Computed values

We ran SevenNet-0 (machine-learned potential) on W substituting for Al in B2 RuAl [Pm-3m] (1 in 16) and found that its substitution energy E$_{sub}$ is 0.45 eV.

We ran r2SCAN on monoclinic FeCo$_6$NiPd [Cm] and found that its magnetic moment per atom is 1.66 μ_B/atom.

We ran r2SCAN on the (0001) surface of CoTiO3 [R-3] (4.6 Å film) and found that its density of states within about 0.2 eV of the Fermi energy is 0.424 states/eV per atom, its spin polarization near E$_F$ is -100 % and its maximum site-projected spin moment is 2.533 Bohr magnetons.

When monoclinic Ba$_2$GeSe$_4$ [P2$_1$/m] is calculated with HSE06, the calculated largest spacing between adjacent energy levels near the Fermi level is 2.428 eV and the calculated occupied-unoccupied gap is 2.428 eV.

We ran HSE06 on the (100) surface of PdAu2Sn6 [C2/m] (10.1 Å film) (remark: doubtful: it includes the strain energy of another functional's geometry) and found that its E$_{surf}$ is 0.64 J/m².

When $\mathrm{Br_{S}}$ (next to 3 Mo) in orthorhombic NbMo$_3$S$_4$Se$_4$ [Pmm2] (sublattice concentration 1/16) is calculated with r2SCAN+D3(BJ), the substitution energy E$_{sub}$ is 0.58 eV.

In experiments on Pb2O3 (P21/c), the volume is 15.28 Å³/atom (diffraction). When rhombohedral Pb$_2$O$_3$ (lead sesquioxide) [R-3] is calculated with PET-OMAD-S (machine-learned potential), the V/N is 16.4 A^3/atom.

We ran r2SCAN+D3(BJ) on $\mathrm{N_{O}}$ (site 3 of 4) in monoclinic Be$_2$La$_2$O$_5$ [C2/c] (sublattice concentration 1/20) and found that its net spin magnetisation per cell is 1 Bohr magnetons and its maximum site-projected spin moment is 0.542 Bohr magnetons.

When monoclinic Mo$_5$Ag(100) [P2/m] (8.0 Å thick) is calculated with PBEsol, the workfunction is 4.06 eV.

We ran MACE-MPA-0 (machine-learned potential) on CoRhAs2S2 [P21] and found that its K$_0$ is 151 GPa.

We ran PBEsol on a (100) film of ZrPd2Zn2 (about 11 Å thick (on the ordered crystal's own axes)) and found that its density of states within about 0.2 eV of the Fermi energy is 0.694 states/eV per atom.

We ran HSE06 on orthorhombic Cd$_2$SSe [Pmmn] and found that its unit-cell parameter a is 3.933 Å, its b-axis lattice constant is 5.580 Å and its lattice constant c is 7.883 Å.

We ran revTPSS on $\mathrm{Se_{Te}}^{0}$ (site 2 of 3) in monoclinic Pb$_4$SeTe$_3$ [Pm] (calculated in a cell of 32 atoms) and found that its calculated largest spacing between adjacent energy levels near the Fermi level is 0.341 eV and its calculated occupied-unoccupied gap is 0.341 eV.

When $\mathrm{Si_{As}}$ (site 1 of 3) in monoclinic Pb$_2$As$_3$O$_6$Br [P2$_1$/m] (sublattice concentration 1/12) is calculated with HSE06, the unit-cell parameter a is 8.462 Å, the b-axis lattice constant is 5.383 Å, the lattice constant c is 10.78 Å, the average distance from the impurity site to the 3 nearest atoms is 1.612 Å and the atomic volume change ΔΩ/Ω$_0$ is -1.236 %.

We ran r2SCAN on triclinic LaPd$_8$In$_2$(010) [P-1] (18.5 Å thick) and found that its density of states within about 0.2 eV of the Fermi energy is 0.385 states/eV per atom.

We ran MACE-MPA-0 (machine-learned potential) on monoclinic La$_5$As$_4$Sb [C2/m] and found that its Debye temperature derived from elastic moduli is 269.6 K.

When $\mathrm{Hf_{Ti}}$ (3-fold site) in hexagonal Ti$_4$AlC$_3$ [P6$_3$/mmc] (with 4.17% hafnium) is calculated with PBEsol, the density of states within about 0.4 eV of the Fermi energy is 0.286 states/eV per atom.

We ran rev-vdW-DF2 on the (110) surface of Hf2Zr3C2N3 [I4/mmm] (9.2 Å film) (remark: doubtful: it includes the strain energy of another functional's geometry) and found that its E$_{surf}$ is 1.89 J/m².

When $\mathrm{B_{Ge}}^{0}$ in orthorhombic Mn$_5$B$_2$Ge [Fmmm] (calculated in a cell of 32 atoms) is calculated with PBEsol, the density of states within about 0.4 eV of the Fermi energy is 0.834 states/eV per atom, the spin polarization near E$_F$ is 23.92 %, the net spin magnetisation per cell is 30.51 Bohr magnetons and the maximum site-projected spin moment is 1.760 Bohr magnetons.

When $\mathrm{H_{i}}^{0}$ in trigonal CsAgZrF$_6$ [P312] (calculated in a cell of 27 atoms) is calculated with TASK, the net spin magnetisation per cell is 1 Bohr magnetons and the maximum site-projected spin moment is 0.269 Bohr magnetons.

We ran r2SCAN+rVV10 on a two-dimensional crystal of Sb$_2$S$_3$ (antimony trisulfide) and found that its VBM depth below vacuum is 5.68 eV.

We ran r2SCAN on cubic Mn$_3$Rh(111) [Pm-3m] (4.1 Å thick) and found that its workfunction is 5.02 eV.

When a neutral Rh vacancy in RhPdCuAl [F-43m] (32-atom cell) is calculated with r2SCAN, the density of states within about 0.4 eV of the Fermi energy is 0.295 states/eV per atom.

When $\mathrm{V_{Mo}}^{0}$ in tetragonal W$_5$MoAl$_2$ [P-4m2] (relative to the pure elements, supercell of 32 atoms) is calculated with optB86b-vdW (remark: doubtful: it includes the strain energy of another functional's geometry), the ΔE$_f$ is 3.62 eV.